Calculations on chalcopyrite CdSnAs2 (I-42d) (+1.6% biaxial strain in the (110) plane) with PBEsol yield a minimum optical phonon frequency ω_min at the Γ point (imaginary modes negative) of 42.68 1/cm.

Calculations on AgCd2GaSe2S2 (Fmm2, #42) with MACE-MPA-0 (machine-learned potential) yield an arithmetic mean of the Voigt and Reuss shear moduli of 15.40 GPa, an aggregate Young's modulus Y (VRH) of 41.66 GPa, a Γ-point frequency of the computational cell's topmost phonon branch of 287.4 1/cm, a formation energy referenced to the I-42m phases of AgCd2GaS4 and AgCd2GaSe4 of 6.219 meV/atom, a Hill-averaged Poisson ratio of 0.353 and an isotropic aggregate VP of 3.690 km/s.

Calculations on LaLuSeS (Cm) with r²SCAN+SOC yield a volume of 23.7 Å^3/atom.

Calculations on velikite (Cu2HgSnS4) (+1% uniaxial strain along [110]) with r²SCAN+SOC yield a volume of 21.3 Å^3/atom.

Calculations on B1 lead monosulfide (+3% uniaxial strain along [110], other dimensions held) with rVV10 (remark: without LO-TO splitting) yield a highest optical phonon frequency at Γ of 57 1/cm. When unstrained PbS (Fm-3m) is measured, the highest zone-centre phonon is 65.04 cm⁻¹ (300 K, zone-centre TO phonon).

Calculations on Lu2H2ClI3 (P3m1) with r²SCAN+D3(BJ) yield a calculated lowest direct band-gap energy E_dir of 3.660 eV.

With HISS, we obtain for MgGaAlSeS2Te (P1, #1) a calculated lowest direct band-gap energy E_dir of 3.491 eV.

Calculations on PtNi3Al4 (Cmmm, #65) with PBEsol+DMFT yield a largest paramagnetic-state d-shell local moment at long times of 0.050 Bohr magnetons, a highest instantaneous on-site magnetic moment of the d electrons of 0.931 Bohr magnetons and a mass enhancement m*/m of 1.125.

Calculations on Sc2HfP2 (Immm) with HSE06 (remark: without LO-TO splitting) yield a highest optical phonon frequency at Γ of 395 1/cm.

With PBEsol, we obtain for BaRh2B2 (I4/mmm, #139) an electron-phonon resistivity at 300 K of 23.4 μΩ·cm.

Calculations on LaCuPdIn (R3m) with PBEsol (remark: without LO-TO splitting) yield a highest optical phonon frequency at Γ of 176 1/cm.

Calculations on Zr2Mo3Ir (R-3m, #166) (+4.5% shear strain between [11-20] and [1-100]) with HSE06 (remark: without LO-TO splitting) yield a highest optical phonon frequency at Γ of 300 1/cm.

With PBEsol, we obtain for Sb2B3P4As (R3m) (remark: without LO-TO splitting) a highest optical phonon frequency at Γ of 734 1/cm.

Calculations on TiIrCoIn (F-43m, #216) with SevenNet-l3i5 (machine-learned potential) yield a volume of 15.3 Å^3/atom.

With LDA, we obtain for MgCd2HgSe4 (I-42m, #121) (+2.4% biaxial strain in the (001) plane, other dimensions held) an energy relative to the unstrained structure of 10.61 meV/atom and a mean in-plane stress (negative in compression) of 2.452 GPa.

With PBEsol+D3(BJ), we obtain for Cu2SbAsS8 (C2, #5) a calculated lowest direct band-gap energy E_dir of 0.800 eV.

With HSE06, we obtain for HfSn3S5Se3 (R3m, #160) a volume of 24.9 Å^3/atom.

Calculations on SnSi7 (P-4m2, #115) with PBEsol yield a volume of 21.6 Å^3/atom.

Calculations on HfNi6Sn (P4/mmm, #123) with PET-OMat-S (machine-learned potential) yield an arithmetic mean of the Voigt and Reuss shear moduli of 85.58 GPa, an aggregate Young's modulus Y (VRH) of 221.4 GPa, a C11 of 261.7 GPa, a C12 of 137.7 GPa, a C13 of 137.9 GPa and a C33 of 258.1 GPa.

Calculations on SrPdO3 (C2/m, #12) with r²SCAN+D3(BJ)-ATM yield a minimum optical phonon frequency ω_min at the Γ point (imaginary modes negative) of 77.18 1/cm, a mean clamped-ion dielectric constant of 5.511 and a directionally averaged long-wavelength refractive index of 2.348.

Calculations on HfZrS4 (P2/m, #10) with LDA (remark: doubtful: it includes the strain energy of another functional's geometry) yield a formation energy referenced to the R-3m phases of HfS2 and ZrS2 of 0.725 meV/atom.

Calculations on La3YCo4 (Imm2) with PBEsol+DMFT yield a largest paramagnetic-state d-shell local moment at long times of 0.520 Bohr magnetons, a highest instantaneous on-site magnetic moment of the d electrons of 1.509 Bohr magnetons and a mass enhancement m*/m of 1.920.

Calculations on Ba2HfTiRh2Sb4 (C222) with PET-OMAD-S (machine-learned potential) yield a bulk modulus B0 of 61 GPa.

With PBEsol, we obtain for FeRuPt2 (P4/mmm) a DOS near EF (about ±0.4 eV) of 1.132 states/eV per atom, a DOS spin polarization near EF of 4.11 %, a Γ-point frequency of the computational cell's topmost phonon branch of 250.7 1/cm, a largest local magnetic moment (spin contribution) of 2.948 Bohr magnetons and a formation energy referenced to the P4/mmm phases of FePt and RuPt of 37.02 meV/atom.